[r2SCAN meta-GGA] Mg3WO6 [Ia-3]: formation energy from the elements = -2.7 eV atom⁻¹
[r2SCAN meta-GGA] monoclinic Al20AsN19 [No. 6]: magnetic moment per atom = 0.0 μB/atom
[HSE06 hybrid DFT] orthorhombic Ga2SiSe5 [No. 20]: calculated smallest direct gap = 1.89 eV
[r²SCAN+rVV10] PdAlTe2 [R-3m]: layer exfoliation energy = 18.0 meV/Å²
[DD-r²SCANH with spin-orbit coupling] TlGaF4 [I4/mcm]: calculated energy band gap = 7.0 eV
[r²SCAN+U] Mg2MoO4 [P4122]: formation energy from the elements = -2.6 eV atom⁻¹
[r²SCAN+U] orthorhombic BaRuO3 [No. 33]: magnetic moment per atom = 0.0 μB/atom; vs measured: BaRuO3 (3C cubic perovskite, Pm-3m): saturation moment per atom 0.16 μB
[r2SCAN meta-GGA] tetragonal AcNiC2 [No. 76], (112) slab, without spin polarization: surface energy σ = 0.8 J/m2
[r2SCAN meta-GGA] cubic MnCo2Zn [No. 225]: maximum local magnetic moment = 3.22 μ_B, magnetization = 0.00 T, spin polarization ratio at the Fermi energy (absolute value) = 0.00 %, energy of the lowest non-ferromagnetic order relative to the ferromagnetic state = -15.6 meV per magnetic atom
[r2SCAN meta-GGA] trigonal LaO [No. 164]: volume per atom = 18 Å^3/atom
[r2SCAN meta-GGA] Sc4VC4Br [R-3m]: formation energy from the elements = -0.8 eV atom⁻¹
[r2SCAN meta-GGA] V2IrB2 [Pnnm]: magnetic moment per atom = 0.0 μB/atom